compound, symmetry, system, lab value, method, remark, atomic volume [A^3/atom]
In6WO12, R-3, +1% uniaxial strain along [1-100], unstrained In6WO12 (R-3): volume 12.19 Å³/atom (diffraction), r2SCAN, -, 12.4
wurtzite AlSb, "P6₃mc, hexagonal", -, AlSb (F-43m): volume 28.86 Å³/atom (diffraction), PET-MAD-S 1.6+D3(BJ) (machine-learned potential), -, 29.1
MnCoSn₄, "I422, tetragonal", +2.25% (110) biaxial strain, -, MACE-MPA-0 (machine-learned potential), -, 20.1
AlGe2TaO6, Fm-3m, -, -, PBEsol, -, 11.2
Ge₃SSe₂, "P3̄m1, trigonal", -, -, PBEsol, -, 20.7
MnCoPdNi, Pmm2, +2% biaxial strain in the (010) plane, -, PBEsol, -, 12.4
Na₂HCl, "R3̄m, rhombohedral", -0.5% (101̄0) biaxial strain, -, PET-OMat-S+D3(BJ) (machine-learned potential), -, 17.7
Ba3ZrTi2O9, Pmm2, -2% uniaxial strain along [001], -, rigid-ion Morse (force field), doubtful, 13.4
In₂ScAl₂N₅, "R3m, rhombohedral", -, -, rVV10, -, 13.7
B₂PSb, "R3m, rhombohedral", under 8 GPa pressure, -, PBEsol, -, 13.8
MnAlPb, "P4/nmm, tetragonal", -, -, SevenNet-l3i5 (machine-learned potential), -, 18.4
CoIrAl2, Pmma, -, -, PBEsol, -, 12.8
Ta3VO10, Pm, at 10 GPa, -, PBEsol, -, 12.8
TiCu, "R3̄m, rhombohedral", -, TiCu (P4/mmm): volume 14.08 Å³/atom (diffraction), PBE, -, 14.7
Ge5Si11, Pm, +1% biaxial strain in the (001) plane, -, r2SCAN, -, 21.2
HfSi₂O₆, "C222, orthorhombic", uniaxial strain ε = +2% along [010], -, PBE, -, 17.4
Ca₇La, "P6̄m2, hexagonal", -1% (0001) biaxial strain, -, r2SCAN, -, 41.9
GeO₂, "P4₁2₁2, tetragonal", under 6 GPa pressure, GeO2 (P42/mnm) at ambient pressure: volume 9.20 Å³/atom (diffraction), PW91, -, 12.7
AuCu3Ge4, P2/m, -3% uniaxial strain along [100], -, PET-OMat-S (machine-learned potential), -, 16.9
ThSi, "P6₃/mmc, hexagonal", uniaxial strain ε = +3% along [0001], unstrained ThSi (Pnma): volume 24.08 Å³/atom (diffraction), LDA, -, 32.8
TiNbGe₂, "Cmmm, orthorhombic", -1.5% (001) biaxial strain, -, r2SCAN, -, 16.1
In₂Ga₃AlN₆, "Pm, monoclinic", +1.5% (001) biaxial strain, -, PBE, -, 13.3
PdS2, Pbca, +0.8% biaxial strain in the (010) plane, unstrained PdS2 (Pbca): volume 18.99 Å³/atom (diffraction), PBE+D3(BJ), -, 18.5
Cu₅Pt₃, "P6̄m2, hexagonal", -, -, r2SCAN, -, 13.8